When Zn3LaP3 (P6_3/mmc) is calculated with DFT (r2SCAN), the heat of formation is -0.8 eV per atom.
We ran PBEsol, from the optical spectrum on Pd3CaP (Pm-3m) (wavelength: 800, thickness: 10) and found that its free-carrier plasma frequency ω_p is 3.42 eV.
When Ag4Yb (Pnma) is calculated with DFT-PBE, the heat of formation is -0.2 eV per atom.
We ran the Bethe-Salpeter equation (on r²SCAN's bands) on CaRbI3 (Pnma) (gap: HSE06) and found that its BSE binding energy of the lowest singlet exciton is 1.013 eV and its ΔE_ST is 137.1 meV.
We ran DFT (r2SCAN) on IrRe3Si4 (R3) and found that its atomic volume is 14 A^3/atom.
When Sc2(CN2)3 (C2/m) is calculated with DFT (r2SCAN), the calculated density is 2.31 g cm⁻³ and the atomisation energy per atom is 6.24 eV per atom.
We ran Boltzmann equation in PET-MAD (on a structure that the potential relaxed and DFT didn't) on BiGaZnTe (R3m) (temperature: 300, grain: 50) and found that its cutoff MFP giving half of the total lattice thermal conductivity at 300 K by the BTE with a machine-learned force field is 300.0 nm and its mean LTC in 50 nm grains at 300 K from Boltzmann transport calculations using a machine-learned force field is 3.6 W/(m K).
When ordered Mg0.25Cd0.75Se (I-42m) is calculated with r²SCAN with independent particles and rev-vdW-DF2's gap, where absorption reaches 1 per μm, the optical absorption edge taken at α = 1 μm⁻¹ is 0.99 eV.
We ran DFT (r2SCAN) on Rh6CeSi4 (P-6m2) and found that its theoretical electronic band gap is 0.0 eV.
When RaTeCl6 (R-3m) is calculated with r²SCAN+rVV10, the theoretical electronic band gap is 2.4 eV.
We ran DFT-PBE on ZnAgScAsP (P3m1) and found that its net spin moment is 0.0 μB per atom.
We ran r²SCAN, with a core hole on Au4K (I4/mmm) (element: Au) and found that its average Au 4f7/2 binding energy (core-hole method) is 83.47 eV and its maximum Au 4f7/2 BE difference between sites is 0.00 eV.
We ran r²SCAN+rVV10 on chalcopyrite MgSiAs2 (I-42d) and found that its net spin moment is 0.0 μB per atom.
We ran r²SCAN+rVV10 on CuGaCl4 (P-42c) and found that its atomic volume is 24 A^3/atom. Measurements on CuGaCl4 (P-42c) find a volume of 24.90 Å³/atom (288 K, diffraction).
We ran DFT-PBEsol on TaIn3Se2 (P-6m2) and found that its theoretical electronic band gap is 0.0 eV.
We ran DFT (r2SCAN) on Th2C (Fd-3m) and found that its net spin moment is 0.2 μB per atom.
When Zr2Se3 (R3m) is calculated with r²SCAN+D4, the calculated density is 5.92 g cm⁻³, the ΔE vs. competing phases is 114 meV/atom and the electronic DOS g(E_F) is 0.33 per eV per atom.
When TiSe2 (R-3m) is calculated with DFT (r2SCAN), the atomic volume is 26 A^3/atom. Experimentally, TiSe2 (P-3m1) has a volume of 21.80 Å³/atom (diffraction).
We ran r²SCAN with independent particles and HSE06's gap, at long wavelengths on AlMg4NaP4 (P-3m1) (gap: HSE06, wavelength: 589, thickness: 500) and found that its static refractive index in the independent-particle approximation is 2.73 and its zero-frequency birefringence at the independent-particle level is 0.036.
When SrNa2Se2 (P-3m1) is calculated with hybrid DFT (HSE06), the theoretical smallest valence-to-conduction band separation at the same k-point is 3.39 eV.
When AuPtSc2 (P4/mmm) (wavelength: 633, thickness: 10) is calculated with PBEsol, from the optical spectrum, the free-carrier plasma frequency ω_p is 6.37 eV.
We ran DFT (r2SCAN) on ScRbSe2 (R-3m) and found that its net spin moment is 0.0 μB per atom.
When ordered Hf0.5Ti0.5Pt3 (P4/mmm) is calculated with DFT (r2SCAN), the heat of formation is -1.0 eV per atom.
When Li3B2 (R-3m) is calculated with r²SCAN+rVV10, the calculated density is 1.06 g cm⁻³, the ΔE vs. competing phases is 62 meV/atom, the atomisation energy per atom is 3.62 eV per atom and the electronic DOS g(E_F) is 0.23 per eV per atom.
We ran DFT (r2SCAN) on MoNb2O3 (P4/mmm) and found that its heat of formation is -2.0 eV per atom.
We ran PBEsol+DMFT at 600 K on LaAcCrS4 (I4mm) (double counting: following, kelvin: 600) and found that its share of the density of states projected onto magnetic ions at the poorer gap edge in dynamical mean-field theory (0 if there is no gap or a wide band sets it) is 0.0 %.
We ran r²SCAN+rVV10 on Zr5Te4 (I4/m) and found that its heat of formation is -1.0 eV per atom.
We ran r²SCAN+rVV10 on ordered CuGaTe1.5S0.5 (Pc) and found that its calculated density is 5.76 g cm⁻³, its ΔE vs. competing phases is 32 meV/atom and its atomisation energy per atom is 3.50 eV per atom.
When AsPS3 (R3m) is calculated with r²SCAN+rVV10 with independent particles and HSE06's gap, where absorption reaches 1 per μm (remark: by direct transitions alone, 0.09 eV above the indirect gap), the optical absorption edge taken at α = 1 μm⁻¹ is 1.22 eV.
We ran DFT (r2SCAN) on MoRbCsO4 (P-3m1) and found that its atomic volume is 22 A^3/atom.
We ran r²SCAN+rVV10 on PdLi2S2 (Immm) (remark: without LO-TO splitting) and found that its maximum zone-center phonon frequency (no LO-TO splitting) is 483 cm-1.
We ran DFT-PBEsol on La5ThTl2 (P4/mmm) and found that its atomic volume is 30 A^3/atom.